{"compound": "Sr2PdO3", "space_group": "Immm", "method": "PBE", "remark": "without LO-TO splitting", "ω_max(Γ) [cm-1]": 595}
{"compound": "dolomite-type MgB2SnO6", "method": "PBE", "remark": "without LO-TO splitting", "ω_max(Γ) [cm-1]": 1203}
{"compound": "Ti2Ag", "space_group": "I4/mmm", "method": "PBEsol", "remark": "without LO-TO splitting", "ω_max(Γ) [cm-1]": 300}
{"compound": "Sn2SSe", "space_group": "R-3m", "system": "-3% biaxial strain in the (10-10) plane, other dimensions held", "method": "LDA", "remark": "without LO-TO splitting", "ω_max(Γ) [cm-1]": 202}
{"compound": "Hf6AlSiC4", "space_group": "P-6m2", "method": "MACE-MPA-0 (machine-learned potential)", "remark": "without LO-TO splitting", "ω_max(Γ) [cm-1]": 589}
{"compound": "CaMg2Bi2", "space_group": "P-3m1", "system": "-3% uniaxial strain along [11-20]", "method": "PBEsol", "remark": "without LO-TO splitting", "ω_max(Γ) [cm-1]": 232}
{"compound": "In4PAs2Sb", "space_group": "R3m", "method": "PET-OMat-S (machine-learned potential)", "remark": "without LO-TO splitting", "ω_max(Γ) [cm-1]": 288}
{"compound": "Al2CoCu", "space_group": "P4/mmm", "method": "LDA", "remark": "without LO-TO splitting", "ω_max(Γ) [cm-1]": 383}
{"compound": "ZrCoNiSi2", "space_group": "I-4m2", "method": "PET-OMat-S (machine-learned potential)", "remark": "without LO-TO splitting", "ω_max(Γ) [cm-1]": 483}
{"compound": "Ir2PtNiGe4", "space_group": "Pm", "method": "PET-OMat-S (machine-learned potential)", "remark": "without LO-TO splitting", "ω_max(Γ) [cm-1]": 263}
{"compound": "TiNbN2", "space_group": "Pmm2", "method": "MACE-MPA-0 (machine-learned potential)", "remark": "without LO-TO splitting", "ω_max(Γ) [cm-1]": 554}
{"compound": "InB2N3", "space_group": "Cmc21", "system": "+1.5% biaxial strain in the (100) plane", "method": "PBEsol", "remark": "without LO-TO splitting", "ω_max(Γ) [cm-1]": 1004}
{"compound": "rock-salt hafnium mononitride", "method": "PBE", "remark": "without LO-TO splitting", "ω_max(Γ) [cm-1]": 488}
{"compound": "ZrTiPdSi3", "space_group": "Amm2", "method": "PET-OMat-S (machine-learned potential)", "remark": "without LO-TO splitting", "ω_max(Γ) [cm-1]": 345}
{"compound": "hexagonal tantalum diboride", "method": "PBEsol", "remark": "without LO-TO splitting", "ω_max(Γ) [cm-1]": 814}
{"compound": "platinum ditelluride", "space_group": "P-3m1", "system": "-1.5% biaxial strain in the (10-10) plane, other dimensions held", "method": "PBEsol", "remark": "without LO-TO splitting", "ω_max(Γ) [cm-1]": 181}
{"compound": "RbKHgO2", "space_group": "I4mm", "system": "-1.2% uniaxial strain along [001]", "method": "PBE", "remark": "without LO-TO splitting", "ω_max(Γ) [cm-1]": 598}
{"compound": "Ge3Si", "space_group": "R3m", "system": "-2% biaxial strain in the (10-10) plane", "method": "GFN1-xTB (tight binding)", "remark": "without LO-TO splitting", "ω_max(Γ) [cm-1]": 338}
{"compound": "ZnCdTe2", "space_group": "P-4m2", "system": "+1.2% biaxial strain in the (001) plane", "method": "PBEsol+D3(BJ)+U", "remark": "without LO-TO splitting", "ω_max(Γ) [cm-1]": 182}
{"compound": "rock-salt caesium chloride", "space_group": "Fm-3m", "system": "at 3 GPa", "method": "LAK", "remark": "without LO-TO splitting", "ω_max(Γ) [cm-1]": 148, "lab value": "CsCl (Pm-3m): highest zone-centre phonon = 101 cm⁻¹ (film, far-infrared transmission)"}
{"compound": "BiTiO3", "space_group": "Pm-3m", "method": "PET-OMat-S (machine-learned potential)", "remark": "without LO-TO splitting", "ω_max(Γ) [cm-1]": 485}
{"compound": "Al4SbAs3", "space_group": "P-43m", "method": "PBEsol", "remark": "without LO-TO splitting", "ω_max(Γ) [cm-1]": 382}
{"compound": "boron nitride", "space_group": "P-6m2", "system": "-1% biaxial strain in the (0001) plane", "method": "rev-vdW-DF2", "remark": "without LO-TO splitting", "ω_max(Γ) [cm-1]": 1406, "lab value": "unstrained BN (hexagonal, AA' stacking, P63/mmc): highest zone-centre phonon = 1367 cm⁻¹ (infrared spectroscopy)"}
{"compound": "MoP", "space_group": "P-6m2", "method": "PET-MAD-S 1.6 (machine-learned potential)", "remark": "without LO-TO splitting", "ω_max(Γ) [cm-1]": 369, "lab value": "highest zone-centre phonon = 409 cm⁻¹ (single crystal, Raman at room temperature)"}
{"compound": "titanium(IV) sulfide", "space_group": "P-3m1", "system": "+1% biaxial strain in the (0001) plane", "method": "LDA", "remark": "without LO-TO splitting", "ω_max(Γ) [cm-1]": 377}
{"compound": "silicon diphosphate", "space_group": "P63/m", "system": "-1.5% biaxial strain in the (0001) plane", "method": "PBEsol", "remark": "without LO-TO splitting", "ω_max(Γ) [cm-1]": 1263, "lab value": "unstrained SiP2O7 (cubic, Pa-3): highest zone-centre phonon = 1234 cm⁻¹ (polycrystal, Ag mode, Raman spectroscopy)"}
{"compound": "zinc-blende scandium mononitride", "method": "PBEsol", "remark": "without LO-TO splitting", "ω_max(Γ) [cm-1]": 502, "lab value": "ScN (Fm-3m): highest zone-centre phonon = 340.7 cm⁻¹ (film, spectroscopic ellipsometry)"}
{"compound": "YGa2", "space_group": "P6/mmm", "system": "-3% uniaxial strain along [0001]", "method": "MACE-MPA-0 (machine-learned potential)", "remark": "without LO-TO splitting", "ω_max(Γ) [cm-1]": 250}
{"compound": "Sn2GePb", "space_group": "P-4m2", "method": "PBEsol", "remark": "without LO-TO splitting", "ω_max(Γ) [cm-1]": 200}
{"compound": "Co2OS", "space_group": "P-6m2", "system": "at 5 GPa", "method": "BLYP", "remark": "without LO-TO splitting", "ω_max(Γ) [cm-1]": 390}
{"compound": "Zr3Si3N8", "space_group": "R3", "method": "PET-OMAD-S (machine-learned potential)", "remark": "without LO-TO splitting", "ω_max(Γ) [cm-1]": 879}
{"compound": "SnGe", "space_group": "R-3m", "method": "GFN1-xTB (tight binding)", "remark": "without LO-TO splitting", "ω_max(Γ) [cm-1]": 269}